DFT results

According to r2SCAN, tetragonal Sc2AgCu2 [I4/mmm] (remark: doubtful: the k-mesh, or the interpolation on it, may be too coarse) has a unit cell dimension a of 3.298 Å and a cell parameter along the c axis of 15.54 Å.

According to r2SCAN, rhombohedral Sb4Te3 [R-3m] (-3% uniaxial strain parallel to [11-20]) has a unit cell dimension a of 4.304 Å, a cell parameter along the c axis of 44.43 Å, a mass density of 6.196 g cm⁻³, a mean NN distance of 2.986 Å, a shortest Sb–X distance (X in the first shell) of 2.896 Å and a d_max from Sb to its first coordination shell of 3.174 Å. As measured, unstrained Sb4Te3 (laitakarite type, R-3m) has a = 4.26, c = 41.55 Å.

According to r2SCAN, L10 AuCu [P4/mmm] (-0.8% uniaxial strain along [110]) has a unit cell dimension a of 2.826 Å, a cell parameter along the c axis of 3.631 Å, a mass density of 14.91 g cm⁻³, a mean NN distance of 2.694 Å, a shortest Cu–X distance (X in the first shell) of 2.694 Å and a d_max from Cu to its first coordination shell of 2.826 Å. As measured, unstrained AuCu (tetra-auricupride, P4/mmm) has a density of 15.03 g/cm³. As measured, unstrained AuCu (P4/mmm) has a = 2.8, c = 3.67 Å (diffraction).

According to HSE06, rhombohedral ordered SrSi0.5Ge0.5H6 [R-3m] has a unit cell dimension a of 6.681 Å, a cell parameter along the c axis of 12.51 Å, a mass density of 2.967 g cm⁻³, a mean NN distance of 1.741 Å, a shortest Si–X distance (X in the first shell) of 1.593 Å and a d_max from Si to its first coordination shell of 1.593 Å.

At the HSE06 level, trigonal Pb5SnSe6 [P-3m1] (+1% uniaxial strain parallel to [0001]) shows a unit cell dimension a of 4.330 Å, a cell parameter along the c axis of 21.51 Å, a mass density of 7.744 g cm⁻³, a mean NN distance of 3.070 Å, a shortest Sn–X distance (X in the first shell) of 3.029 Å and a d_max from Sn to its first coordination shell of 3.029 Å.

According to r2SCAN+D3(BJ), delta-GaSe [P63mc] has a unit cell dimension a of 3.754 Å, a cell parameter along the c axis of 32.19 Å, a mass density of 5.027 g cm⁻³ and a mean NN distance of 2.443 Å. When it is measured, a = 3.755, c = 31.99 Å (4-layer polytype, crystal structure determination). When GaSe (hexagonal, layered) is measured, the density is 5.03 g/cm³.

According to r2SCAN, orthorhombic Ba4AgAuO6 [Cmcm] (at a pressure of 20 GPa) has a unit cell dimension a of 12.93 Å, a b lattice parameter of 5.416 Å, a cell parameter along the c axis of 10.52 Å, a mass density of 8.564 g cm⁻³, a mean NN distance of 2.182 Å and a shortest O–X distance (X in the first shell) of 1.976 Å. Measurements on Ba4AgAuO6 (Cmcm) find a = 13.275, b = 5.782, c = 11.396 Å (diffraction, on the paper's own axes).

At the r2SCAN level, D03 Ni3Sn (at a pressure of 4 GPa) shows a unit cell dimension a of 5.829 Å, a mass density of 9.887 g cm⁻³, a mean NN distance of 2.524 Å, a shortest Ni–X distance (X in the first shell) of 2.524 Å, a d_max from Ni to its first coordination shell of 2.524 Å and a volumetric strain of -2.042 %. Measurements on Ni3Sn (Fe3Al type (D0_3), Fm-3m) at ambient pressure find a = 5.98 Å.

At the PBEsol level, Mn4Ni5 [I4/mmm] (+1.5% biaxial strain in the (001) plane) (remark: not the ground state) shows a unit cell dimension a of 7.586 Å, a cell parameter along the c axis of 3.536 Å, a mass density of 8.377 g cm⁻³, a mean NN distance of 2.459 Å, a shortest Ni–X distance (X in the first shell) of 2.448 Å and a d_max from Ni to its first coordination shell of 2.542 Å.

At the HSE06+D3 level, monoclinic C7H3F2N [P2_1/m] (at a pressure of 1.5 GPa) shows a unit cell dimension a of 3.606 Å, a b lattice parameter of 7.349 Å, a cell parameter along the c axis of 10.36 Å, a mass density of 1.685 g cm⁻³, a mean NN distance of 1.196 Å and a shortest H–X distance (X in the first shell) of 1.078 Å.

At the r2SCAN level, trigonal InAlWO6 [P-31c] shows a unit cell dimension a of 4.992 Å, a cell parameter along the c axis of 9.193 Å, a mass density of 7.058 g cm⁻³, a mean NN distance of 1.932 Å, a shortest O–X distance (X in the first shell) of 1.897 Å and a d_max from O to its first coordination shell of 1.922 Å.

According to r2SCAN, tetragonal MoPt4 [I4/mmm] has a unit cell dimension a of 2.748 Å, a cell parameter along the c axis of 20.17 Å, a mass density of 19.10 g cm⁻³ and a mean NN distance of 2.744 Å.

According to r2SCAN, rhombohedral Sn7S5Se2 [R-3m] (at a pressure of 4 GPa) has a unit cell dimension a of 4.067 Å, a cell parameter along the c axis of 69.60 Å, a mass density of 5.743 g cm⁻³, a mean NN distance of 2.868 Å and a mean distance d_avg of the 6 nearest atoms from the Sn site of 2.874 Å.

At the r2SCAN level, orthorhombic Au3Bi [Pmmn] (remark: doubtful: two programs disagree under PBEsol) shows a unit cell dimension a of 4.534 Å.

At the PBEsol level, LuFe2O4 [R-3m] shows a unit cell dimension a of 3.428 Å, a cell parameter along the c axis of 24.69 Å, a mass density of 6.952 g cm⁻³ and a mean NN distance of 2.001 Å. Experiment gives LuFe2O4 (R-3m) a = 3.441, c = 25.239 Å (polycrystal, laboratory XRD).

According to r2SCAN, Zr4Ir4Si3Ge [Pm] (-3% uniaxial strain along [100]) has a unit cell dimension a of 6.382 Å, a b lattice parameter of 4.020 Å, a cell parameter along the c axis of 7.489 Å, a mass density of 11.15 g cm⁻³, a mean NN distance of 2.557 Å and a shortest Ge–X distance (X in the first shell) of 2.512 Å.

According to HSE06+D3, alpha-elemental nitrogen [Pa-3] (at a pressure of 1 GPa) (remark: doubtful: the pseudopotential, basis or grid may have caused an error) has a unit cell dimension a of 5.285 Å, a mass density of 1.261 g cm⁻³ and a volumetric strain of -13.49 %. When N2 (solid, Pa-3) at ambient pressure is measured, the density is 1.026 g/cm³ (solid at low temperature). When N2 (α, Pa-3) at ambient pressure is measured, a = 5.644 Å.

According to r2SCAN, hexagonal Mg4IrPtAl2 [P-6m2] (-2% (0001) biaxial strain) has a unit cell dimension a of 4.236 Å, a cell parameter along the c axis of 8.797 Å, a mass density of 6.541 g cm⁻³, a mean NN distance of 2.638 Å, a shortest Pt–X distance (X in the first shell) of 2.446 Å and a d_max from Pt to its first coordination shell of 2.446 Å.

According to r2SCAN, orthorhombic Cr2MoCo5 [Cmmm] has a unit cell dimension a of 7.079 Å, a b lattice parameter of 7.143 Å, a cell parameter along the c axis of 3.471 Å, a mass density of 9.358 g cm⁻³ and a mean NN distance of 2.424 Å.

According to r2SCAN+rVV10, TiMoReS6 [P3m1] (at 4 GPa) has a unit cell dimension a of 3.212 Å, a cell parameter along the c axis of 17.08 Å, a mass density of 5.683 g cm⁻³, a mean NN distance of 2.389 Å, a shortest Ti–X distance (X in the first shell) of 2.382 Å and a d_max from Ti to its first coordination shell of 2.403 Å.

At the r2SCAN level, hexagonal Ti2GeN [P6_3/mmc] shows a unit cell dimension a of 3.029 Å, a cell parameter along the c axis of 12.87 Å, a mass density of 5.923 g cm⁻³, a mean NN distance of 2.248 Å, a shortest Ge–X distance (X in the first shell) of 2.705 Å and a d_max from Ge to its first coordination shell of 3.029 Å.

At the r2SCAN level, monoclinic SrCa5Pt3Li3 [Cm] (at a pressure of 1 GPa) shows a unit cell dimension a of 7.350 Å, a b lattice parameter of 12.74 Å, a cell parameter along the c axis of 7.423 Å, a mass density of 4.529 g cm⁻³, a mean NN distance of 2.745 Å and a shortest Li–X distance (X in the first shell) of 2.429 Å.

At the HSE06 level, tetragonal Fr2PtH4 [I4/mmm] shows a unit cell dimension a of 6.403 Å, a cell parameter along the c axis of 8.840 Å, a mass density of 5.911 g cm⁻³ and a mean NN distance of 2.100 Å.

According to r2SCAN, hexagonal Mn6NiBi2 [P-62m] has a unit cell dimension a of 7.509 Å, a cell parameter along the c axis of 3.446 Å, a mass density of 7.956 g cm⁻³ and a mean NN distance of 2.600 Å.

At the r2SCAN level, 33R-carborundum [R3m] (at a pressure of 4 GPa) shows a unit cell dimension a of 3.060 Å, a cell parameter along the c axis of 82.59 Å, a mass density of 3.280 g cm⁻³, a mean NN distance of 1.874 Å, a shortest C–X distance (X in the first shell) of 1.873 Å and a d_max from C to its first coordination shell of 1.882 Å. Experimentally, SiC (33R, R3m) at ambient pressure has a = 3.08, c = 83.1 Å. Experimentally, SiC (4H, P63mc) at ambient pressure has a density of 3.21 g/cm³.

At the r2SCAN level, monoclinic In5Te6 [C2/m] (-4.5% (010) biaxial strain) shows a unit cell dimension a of 7.148 Å, a b lattice parameter of 13.48 Å, a cell parameter along the c axis of 7.168 Å, a mass density of 6.839 g cm⁻³, a mean NN distance of 2.936 Å and a shortest Te–X distance (X in the first shell) of 2.930 Å.

According to r2SCAN, orthorhombic HfRh5 [Cmmm] has a unit cell dimension a of 3.868 Å, a b lattice parameter of 11.74 Å, a cell parameter along the c axis of 3.868 Å, a mass density of 13.10 g cm⁻³ and a mean NN distance of 2.703 Å.

At the rev-vdW-DF2 level, orthorhombic hydrogen arsenide (AsH3) [Ama2] (remark: doubtful) shows a unit cell dimension a of 6.263 Å, a b lattice parameter of 6.147 Å and a cell parameter along the c axis of 6.458 Å.

At the r2SCAN+D3(BJ) level, orthorhombic Nb3SeS [Cmcm] shows a unit cell dimension a of 4.741 Å, a b lattice parameter of 16.43 Å, a cell parameter along the c axis of 4.751 Å, a mass density of 6.997 g cm⁻³ and a mean NN distance of 2.586 Å.

At the PBEsol level, monoclinic BiSbSe3 [Cc] shows a unit cell dimension a of 10.50 Å, a b lattice parameter of 7.449 Å, a cell parameter along the c axis of 7.257 Å, a mass density of 7.001 g cm⁻³, a mean NN distance of 2.717 Å and a ∠(a, c) of the conventional cell of 108.3 degrees.

According to r2SCAN, rhombohedral ordered PbS0.5Te0.5 [R3m] (-1% (0001) biaxial strain) has a unit cell dimension a of 4.378 Å, a cell parameter along the c axis of 87.39 Å, a mass density of 7.884 g cm⁻³, a mean NN distance of 3.077 Å, a shortest Te–X distance (X in the first shell) of 3.220 Å and a d_max from Te to its first coordination shell of 3.228 Å.

According to HSE06, trigonal RuAgF6 [P-31c] (at a pressure of 5 GPa) has a unit cell dimension a of 5.040 Å, a cell parameter along the c axis of 9.760 Å, a mass density of 4.995 g cm⁻³, a mean NN distance of 1.918 Å, a shortest F–X distance (X in the first shell) of 1.850 Å and a d_max from F to its first coordination shell of 1.850 Å.